DFT results

Experimentally, SrTiO3 (perovskite, Pm-3m) has a smallest direct gap of 3.75 eV (ellipsometry). Calculations on the strontium titanium oxide SrTiO<sub>3</sub> in R3m, rhombohedral with HSE06 yield a theoretical E<sub>g</sub>^dir of 4.037 eV.
Calculations on the calcium lead tin oxide CaPbSn<sub>2</sub>O<sub>6</sub> in Amm2, orthorhombic with PBEsol yield a theoretical E<sub>g</sub>^dir of 2.545 eV.